## antifluorite K2Se (Fm-3m)
DFT-PBE results
mean atomic volume: 38.3 Å3/atom
experimental value: volume 37.69 Å³/atom (diffraction)

## KScTi2O6 (Amm2), at 10 GPa
DFT-PBE results
mean atomic volume: 11.3 Å3/atom

## strontium titanium oxide SrTiO3 (Amm2), -3% [001] uniaxial strain
DFT-r2SCAN results
mean atomic volume: 11.8 Å3/atom
experimental value: unstrained SrTiO3 (Pm-3m): volume 11.91 Å³/atom (diffraction)

## bismuth ruthenium aluminum oxide Bi2RuAlO6 (P4/mmm)
DFT-PBEsol results
mean atomic volume: 11.4 Å3/atom

## yttrium scandium gallium nitride YScGaN3 (C2/m)
PET-MAD-S 1.6 (machine-learned potential) results
mean atomic volume: 12.0 Å3/atom

## SbAlN2 (Cm)
PET-OMAD-S (machine-learned potential) results
mean atomic volume: 15.0 Å3/atom

## rutile TiO2 (P42/mnm)
SevenNet-l3i5+D3(BJ) (machine-learned potential) results
mean atomic volume: 10.5 Å3/atom
experimental value: volume 10.39 Å³/atom (300 K, diffraction)

## sodium cerium yttrium selenide Na2CeYSe4 (C2/m)
MACE-MPA-0 (machine-learned potential) results
mean atomic volume: 27.3 Å3/atom

## SnSi3CGe3 (Amm2), -2% [010] uniaxial strain
DFT-PBEsol results
mean atomic volume: 18.3 Å3/atom

## Li2GeMoO6 (R-3), P = 8 GPa
PET-OMAD-S (machine-learned potential) results
mean atomic volume: 9.1 Å3/atom

## tungsten titanium silicide WTi3Si4 (Pm)
MACE-MPA-0 (machine-learned potential) results
mean atomic volume: 14.4 Å3/atom

## GeSi5N8 (R-3m)
DFT-r2SCAN results
mean atomic volume: 8.5 Å3/atom

## GeAs2S2Te2 (R3m)
rVV10 results
mean atomic volume: 24.8 Å3/atom

## HfZrTa3NbC6 (Cm)
DFT-r2SCAN results
mean atomic volume: 11.6 Å3/atom

## HfMoS3Te (P3m1)
DFT (LDA) results
mean atomic volume: 19.9 Å3/atom

## Mn2SnTiO6 (R3)
MACE-MPA-0 (machine-learned potential) results
mean atomic volume: 11.9 Å3/atom

## SiO2 (C2)
BKS (force field) results
mean atomic volume: 17.6 Å3/atom
experimental value: SiO2 (P3221): volume 12.58 Å³/atom (298 K, diffraction)

## niobium molybdenum oxide NbMoO4 (Cmmm), P = 2 GPa
RPBE results
mean atomic volume: 11.7 Å3/atom

## ordered Si0.25Ge0.75O2 (Immm), +1.5% (001) biaxial strain
rigid-ion Morse (force field) results
mean atomic volume: 9.3 Å3/atom

## SrRuO3 (Pnma)
DFT-PBEsol results
mean atomic volume: 11.9 Å3/atom
experimental value: volume 12.08 Å³/atom (diffraction)

## Ga3AlN4 (Cm)
revPBE results
mean atomic volume: 12.0 Å3/atom

## B2 BeNi
DFT-PBEsol results
mean atomic volume: 8.6 Å3/atom

## Ag-Cu-Sn compound Ag2CuSn (Pmn2_1), -0.8% (100) biaxial strain
DFT-PBEsol results
mean atomic volume: 16.7 Å3/atom

## rubidium gallium oxide RbGaO2 (Fd-3m), +1% (001) biaxial strain
PET-OMat-S (machine-learned potential) results
mean atomic volume: 19.0 Å3/atom